Calculated properties

rock-salt NaBr (Fm-3m), S substituting for Br, 1 in 16 by DFT-PBE → unit-cell edge length a 6.020 Å, average of the 6 shortest interatomic distances from the doping site 2.961 Å, ΔV_atom/V_atom -0.575 %
BaSe2 (C2/c) by DFT (LDA) → unit-cell edge length a 9.424 Å, b lattice parameter 4.793 Å, length of lattice vector c 9.130 Å, mass density 5.321 g/cm³, ⟨dNN⟩ 2.692 Å, average Se nearest-neighbor distance 2.446 Å; vs experiment: a = 9.82, b = 4.929, c = 9.335 Å (powder, Guinier X-ray diffraction, on the paper's own axes), density 4.94 g/cm³ (ThC2 type, X-ray diffraction)
LiVO3 (R-3), Pb substituting for Li, 25% Pb by DFT-PBEsol → unit-cell edge length a 4.951 Å, length of lattice vector c 15.48 Å, average of the 6 shortest interatomic distances from the doping site 2.485 Å, ΔV_atom/V_atom 13.96 %
rhombohedral BaTiO3, under -1.6% of biaxial strain in the (0001) plane by DFT-PBE → unit-cell edge length a 5.647 Å, length of lattice vector c 7.132 Å; vs experiment: unstrained BaTiO3 (R3m): a = 5.654, c = 6.954 Å (diffraction)
TaNbO5 (P2/m), H-on-O substitution (HO) (site 6 of 6), 10% H by DFT-PBE → unit-cell edge length a 5.842 Å, b lattice parameter 3.595 Å, length of lattice vector c 11.71 Å, average of the 2 shortest interatomic distances from the doping site 1.929 Å, ΔV_atom/V_atom -1.564 %
Zn2TiO4 (P4122), Cu-on-Zn substitution (CuZn) (4-fold site), 1 in 8 by DFT-PBE → unit-cell edge length a 6.079 Å, length of lattice vector c 8.476 Å, average of the 4 shortest interatomic distances from the doping site 2.002 Å, ΔV_atom/V_atom -0.201 %
YTaCl8 (P2) by PBE+D3(BJ) → unit-cell edge length a 6.233 Å, b lattice parameter 7.428 Å, length of lattice vector c 6.247 Å, mass density 3.290 g/cm³, ⟨dNN⟩ 2.388 Å, interaxial angle β in the conventional cell 105.0 deg
ordered Ge0.5Si0.5O2 (Cmmm), Ga-on-Ge substitution (GaGe), 1 in 4 by DFT-PBE → unit-cell edge length a 6.129 Å, b lattice parameter 6.256 Å, length of lattice vector c 2.809 Å, average of the 6 shortest interatomic distances from the doping site 1.956 Å, ΔV_atom/V_atom 1.244 %
NaCl-type SnSe by DFT-PBEsol → unit-cell edge length a 5.942 Å; vs experiment: a = 6.02 Å (halite, 298 K)
Zr5SiSb3 (P63/mcm) by DFT (LDA) → unit-cell edge length a 8.497 Å, length of lattice vector c 5.735 Å, mass density 7.867 g/cm³, ⟨dNN⟩ 2.788 Å, Si–neighbour distance averaged over the 8 closest atoms 2.697 Å; vs experiment: a = 8.569, c = 5.793 Å (Mn5Si3 type, Si-filled)
MgSn2O3 (P21/m) by PBE+D3(BJ) → unit-cell edge length a 4.238 Å, b lattice parameter 4.000 Å, length of lattice vector c 10.70 Å
W2MoGe2Si4 (Fmm2), Ti substituting for W (next to 2 Ge and 8 Si), 1 in 6 by DFT-r2SCAN → unit-cell edge length a 4.598 Å, b lattice parameter 7.968 Å, length of lattice vector c 13.77 Å, average of the 10 shortest interatomic distances from the doping site 2.649 Å, ΔV_atom/V_atom 0.433 %
HfTaC2 (P4/mmm), B-on-C substitution (BC) (next to 2 Hf and 4 Ta), 1 in 16 by DFT-r2SCAN → unit-cell edge length a 3.221 Å, length of lattice vector c 4.541 Å, average of the 6 shortest interatomic distances from the doping site 2.279 Å, ΔV_atom/V_atom 0.607 %
ThCr2B6 (Immm) by DFT-r2SCAN → unit-cell edge length a 3.106 Å, b lattice parameter 6.554 Å, length of lattice vector c 8.341 Å; vs experiment: a = 3.158, b = 6.591, c = 8.364 Å (diffraction, on the paper's own axes)
HfZrGe2O8 (I-4), Al-on-Ge substitution (AlGe) (site 2 of 2), 1 in 4 by DFT-PBE → unit-cell edge length a 4.906 Å, length of lattice vector c 10.60 Å, average of the 4 shortest interatomic distances from the doping site 1.813 Å, ΔV_atom/V_atom -0.222 %
CuBiSCl2 (Cmcm), Zn-on-Cu substitution (ZnCu), 25% Zn by r2SCAN+D3(BJ) → unit-cell edge length a 4.201 Å, b lattice parameter 12.29 Å, length of lattice vector c 8.569 Å, average of the 2 shortest interatomic distances from the doping site 2.422 Å, ΔV_atom/V_atom 3.716 %
Tl2PbSnTe4, slab model of the (100) surface, about 7 Å thick ({0001} on the underlying hexagonal axes) by DFT-PBEsol → unit-cell edge length a 4.468 Å, b lattice parameter 7.706 Å, ⟨dNN⟩ 3.048 Å, thickness d from the bottommost to the topmost atom 6.624 Å
SrSbSe3, two-dimensional (2D) nanosheet by DFT-PBEsol → unit-cell edge length a 7.124 Å, ⟨dNN⟩ 2.635 Å, thickness d from the bottommost to the topmost atom 3.810 Å, Sb–neighbour distance averaged over the 4 closest atoms 2.580 Å
K4ZnP2 (R-3m), Ba-on-K substitution (BaK) (10-fold site), 1 in 16 by DFT-PBEsol → unit-cell edge length a 5.584 Å, average of the 10 shortest interatomic distances from the doping site 3.638 Å, ΔV_atom/V_atom -0.005 %
AgBiS2 (R-3m) by DFT-PBEsol → unit-cell edge length a 4.127 Å, length of lattice vector c 22.71 Å, mass density 5.665 g/cm³, ⟨dNN⟩ 2.432 Å, minimum interatomic distance 2.308 Å; vs experiment: AgBiS2 (matildite, P-3m1): density 6.9 g/cm³
ordered MoSe0.75Te1.25 (Pm), P-on-Te substitution (PTe) (site 2 of 5), 10% P by r2SCAN+D3(BJ) → unit-cell edge length a 6.159 Å, b lattice parameter 3.388 Å, length of lattice vector c 13.41 Å, average of the 3 shortest interatomic distances from the doping site 2.418 Å, ΔV_atom/V_atom -2.186 %
cubic SrSnO3 (Pm-3m) by DFT-PBEsol → unit-cell edge length a 4.055 Å, mass density 6.332 g/cm³, ⟨dNN⟩ 2.196 Å, Sr–neighbour distance averaged over the 12 closest atoms 2.868 Å; vs experiment: SrSnO3 (orthorhombic, Pnma): density 6.56 g/cm³ (powder, X-ray density)
NiCu (P-6m2) by DFT-PBEsol (remark: doubtful) → unit-cell edge length a 2.471 Å, length of lattice vector c 20.46 Å
TaSn2Se6 (P-3m1), Bi-on-Sn substitution (BiSn), 1 in 8 by PBE+D3(BJ) → unit-cell edge length a 3.723 Å, length of lattice vector c 18.22 Å, average of the 6 shortest interatomic distances from the doping site 2.813 Å, ΔV_atom/V_atom 0.843 %